According to BLYP, NaInTe₂O₆ [Pbca] has a lattice parameter a of 8.612 Å, a lattice parameter b of 14.133 Å and a lattice constant c of 10.898 Å. Experimentally, it has a = 8.265, b = 13.568, c = 10.673 Å (298 K, diffraction, on the paper's own axes).